Calculated properties

PBEsol run on CsCl-type MgAg, at 4 GPa finished: volume = 16.8 Å³/atom; vs expt.: MgAg (Pm-3m) at ambient pressure: volume 18.00 Å³/atom (diffraction)
PBE run on VO2 (space group I41/amd) finished: volume = 11.0 Å³/atom; vs expt.: VO2 (P21/c): volume 9.79 Å³/atom (diffraction)